DFT results

PBE+D2 gives LiIO3 (space group P63) an average high-frequency dielectric constant of 3.625, a polarization-averaged long-wavelength refractive index of 1.904 and an extraordinary minus ordinary refractive index of -0.141. Measurements on LiIO3 (P63) find an electronic permittivity of 3.06 (along c, measured optical dielectric tensor), a refractive index of 1.883 (hexagonal, at 633 nm) and a size of the birefringence of 0.15 (α, single crystal, approximate, no - ne).